- orthorhombic zinc silicon nitride: HSE06 computed direct band gap 5.21 eV
- Sr2TaO3N (Cmcm): r²SCANh computed direct band gap 2.00 eV, computed band gap with SOC 1.98 eV, density ρ 6.76 g/cm3, energy relative to competing phases -32 meV atom⁻¹
- double perovskite TaLuSr2O6: HSE06 computed direct band gap 5.53 eV, computed band gap with SOC 5.42 eV, density ρ 7.56 g/cm3, energy relative to competing phases -46 meV atom⁻¹
- monoclinic double perovskite CrSr2SbO6 (C2/m, monoclinic): r²SCAN+rVV10 computed direct band gap 1.72 eV
- NaAlS2 (R-3m): HSE06 computed direct band gap 4.10 eV, density ρ 2.65 g/cm3, energy relative to competing phases -39 meV atom⁻¹
- monoclinic TcOF2 (Cc, monoclinic): HSE06 computed direct band gap 2.50 eV
- hexagonal SrTe (strontium monotelluride) (P6_3/mmc, hexagonal): PBE computed direct band gap 2.51 eV; vs measured: SrTe (Fm-3m): smallest direct gap = 3.6 eV (optical spectroscopy)
- Sc2Zr2O7 (Cmm2): r2SCAN computed direct band gap 2.64 eV
- chalcopyrite silver aluminum disulfide: HSE06 computed direct band gap 3.15 eV, density ρ 3.86 g/cm3, energy relative to competing phases -95 meV atom⁻¹; vs measured: band gap = 3.13 eV (chalcopyrite), density = 3.94 g/cm³ (chalcopyrite)
- triclinic Lu3LiO5 (P-1, triclinic): HSE06 computed direct band gap 5.86 eV, density ρ 8.65 g/cm3, energy relative to competing phases 59 meV atom⁻¹
- K2MgBeF6 (Fm-3m): HSE06 computed direct band gap 10.10 eV
- orthorhombic BaCsCl3 (Imma, orthorhombic): HSE06 computed direct band gap 6.45 eV
- Ba(OH)Cl·2H2O (P4/nmm): HSE06 computed direct band gap 6.60 eV
- orthorhombic WO2 (tungsten(IV) oxide) (Pmn2_1, orthorhombic): r2SCAN computed direct band gap 0.77 eV
- tetragonal ordered RbMg0.5Hg0.5Br3 (P4/m, tetragonal): HSE06 computed direct band gap 2.31 eV
- cubic strontium titanium oxide (Pm-3m, cubic): PBE computed direct band gap 2.20 eV; vs measured: smallest direct gap = 3.77 eV (cubic perovskite, single crystal, 300 K, spectroscopic ellipsometry)